Computed values

hexagonal Bi₂Si₃O₉ (space group P6₃/m), bismuth-site niobium (NbBi), 1-in-4 replacement; vdW-DF; calculated largest spacing between adjacent energy levels near the Fermi level 2.565 eV; calculated gap between the highest occupied and lowest unoccupied levels 0.000 eV
wurtzite-stannite Cu₂HgGeS₄ (space group Pmn2₁), mercury-site indium (InHg), 1-in-4 replacement; hybrid DFT (HSE06); calculated largest spacing between adjacent energy levels near the Fermi level 0.990 eV; calculated gap between the highest occupied and lowest unoccupied levels 0.000 eV [observed: undoped Cu2HgGeS4 (high-temperature orthorhombic, Pmn21): band gap 1.6 eV]
GeSb₂Te₄, neutral vacant germanium site (VGe) in a sheet, simulation box of 28 atoms; hybrid DFT (HSE06); calculated largest spacing between adjacent energy levels near the Fermi level 0.254 eV; calculated gap between the highest occupied and lowest unoccupied levels 0.000 eV
rhombohedral Ba₂LaRuO₆ (space group R-3); hybrid DFT (HSE06) (remark: not the ground state); calculated largest spacing between adjacent energy levels near the Fermi level 2.253 eV; calculated gap between the highest occupied and lowest unoccupied levels 2.253 eV; largest single-site spin moment (m_max) 2.200 μB [observed: Ba2LaRuO6 (P-1): ordered moment 1.96 μB (powder, for Ru, neutron diffraction)]
tetragonal B₃As₂Sb (space group I-4m2), arsenic-site selenium (SeAs), 1-in-10 replacement; DFT-PBEsol; calculated largest spacing between adjacent energy levels near the Fermi level 0.643 eV; calculated gap between the highest occupied and lowest unoccupied levels 0.000 eV
trigonal Ba₃OS₂ (space group P-3m1), neutral native oxygen interstitial (Oᵢ), simulation box of 24 atoms; DFT (r2SCAN); calculated largest spacing between adjacent energy levels near the Fermi level 2.322 eV; calculated gap between the highest occupied and lowest unoccupied levels 2.322 eV
rhombohedral ordered PbSe₀.₆₂₅Te₀.₃₇₅ (space group R-3m), neutral vacant selenium site (VSe) (site 3 of 3), simulation box of 48 atoms; hybrid DFT (HSE06); calculated largest spacing between adjacent energy levels near the Fermi level 0.469 eV; calculated gap between the highest occupied and lowest unoccupied levels 0.427 eV
triclinic KZnB₃O₆ (space group P-1); DD-RSH-CAM; calculated largest spacing between adjacent energy levels near the Fermi level 9.284 eV; calculated gap between the highest occupied and lowest unoccupied levels 9.284 eV
trigonal ordered In₀.₂₅Al₀.₀₆₂₅Ga₀.₆₈₇₅As₀.₇₅Sb₀.₂₅ (space group P3m1); PBE0; calculated largest spacing between adjacent energy levels near the Fermi level 0.841 eV; calculated gap between the highest occupied and lowest unoccupied levels 0.841 eV
trigonal ordered ZnS₀.₁₂₅Se₀.₈₇₅ (space group P3m1), neutral vacant selenium site (VSe) (site 5 of 7), simulation box of 48 atoms; r2SCANh; calculated largest spacing between adjacent energy levels near the Fermi level 2.310 eV; calculated gap between the highest occupied and lowest unoccupied levels 2.310 eV
orthorhombic ordered In₀.₅Ga₀.₅P₀.₂₅As₀.₇₅ (space group Fmm2), neutral vacant gallium site (VGa), simulation box of 32 atoms; hybrid DFT (HSE06); calculated largest spacing between adjacent energy levels near the Fermi level 0.780 eV; calculated gap between the highest occupied and lowest unoccupied levels 0.000 eV
rhombohedral Li₂HfTeO₆ (space group R3), oxygen-site sulfur (SO) (4-fold site), 1-in-24 replacement; mBJ; calculated largest spacing between adjacent energy levels near the Fermi level 3.465 eV; calculated gap between the highest occupied and lowest unoccupied levels 3.465 eV [observed: undoped Li2HfTeO6 (R3): band gap 3.98 eV (powder)]